Calculated properties

Calculations on zinc-blende magnesium sulfide with HSE06 yield a calculated bandgap energy of 4.53 eV.
Calculations on Zr3In2Si in P4/mmm with r2SCAN yield a c-axis resistivity–mean free path product of 65.18 10⁻¹⁶ Ω m².
Calculations on AgAuS in P21/m (-2% biaxial strain in the (100) plane) with r2SCAN+D3(BJ) yield a unit cell dimension a of 4.120 Å, a b lattice parameter of 5.838 Å, a lattice constant c of 5.631 Å, a D_calc of 8.626 g/cc, a mean nearest-neighbour distance of 2.400 Å and a min. Ag–1NN distance of 2.505 Å. When unstrained AgAuS (petrovskaite) is measured, the density is 9.44 g/cm³ (X-ray density).
Calculations on ScMg6Ca in P-6m2 with PBEsol yield an elastic stiffness constant C33 of 82.22 GPa, an elastic stiffness constant C44 of 20.71 GPa, a Hill-averaged Poisson ratio of 0.297, a longitudinal sound speed in the polycrystalline material of 5.547 km s⁻¹, a transverse elastic wave velocity in the polycrystal of 2.981 km s⁻¹ and a ΘD (elastic) of 342.8 K.
With PET-OMat-S (machine-learned potential), we obtain for ε-triiron nitride a V/N of 10.1 Å3/atom. Experiment gives it a volume of 10.58 Å³/atom (diffraction).
Calculations on CdAl4As4S in R3m (+0.75% biaxial strain in the (0001) plane) with r2SCAN yield an out-of-plane strain ε⊥ for the (0001) orientation of -0.399 %.
Calculations on gamma-triphosphorus pentanitride (-3% uniaxial strain along [100], other dimensions held) with AM05 yield a calculated bandgap energy of 2.68 eV. Experiment gives P3N5 (amorphous) an optical gap of 5.1 eV (film, approximate value).
Calculations on alpha-sodium aluminate in R-3m with HSE06+BSE yield an electron–hole binding energy of the lowest direct excitonic state of 0.695 eV, an excitation energy of the lowest-lying bright excitonic state of 6.233 eV, an E_onset (α = 10 μm⁻¹) of 6.040 eV, a R(589 nm) of 7.011 % and a refractive index at a wavelength of 589 nm of 1.720. In experiments on NaAlO2 (Pna21), the refractive index is 1.566 (at 589 nm).
With HISS, we obtain for Rh3AsP in I212121 (+0.8% biaxial strain in the (100) plane) a calculated bandgap energy of 0.00 eV.
With r2SCAN, we obtain for TaAl2C3 in P-3m1 a DOS within ~0.2 eV of EF of 0.278 states/eV per atom, a G_Hill of 118.3 GPa, a Young's modulus (Voigt–Reuss–Hill average) of 303.5 GPa, an elastic stiffness constant C11 of 435.9 GPa, an elastic stiffness constant C12 of 140.2 GPa and an elastic stiffness constant C13 of 131.6 GPa.
With r2SCAN, we obtain for In2S3 in R-3c (+1.5% shear strain between [0001] and [1-100]) a minimum optical phonon frequency ω_min at the Γ point (imaginary modes negative) of 64.81 cm-1.
Calculations on PtS2 (platinum disulfide) in P63mc with HSE06+D3(BJ) yield a calculated bandgap energy of 1.51 eV. Experimentally, PtS2 (P-3m1) has a band gap of 0.95 eV (layer-type structure).